DFT results

## GaAlO<sub>3</sub> (space group R3c, no. 161)
DFT-LDA results
lowest zone-center optical phonon frequency (negative if imaginary): 199.2 1/cm
one-third of the trace of the high-frequency dielectric tensor: 3.725
directionally averaged long-wavelength refractive index: 1.930
birefringence n<sub>∥</sub> − n<sub>⊥</sub> relative to the optic axis: -0.029

## titania (space group C222<sub>1</sub>, no. 20)
GGA-PBE results
cell volume per atom: 25 Å³ per atom
experiment: TiO2 (P42/mnm): volume = 10.41 Å³/atom (diffraction)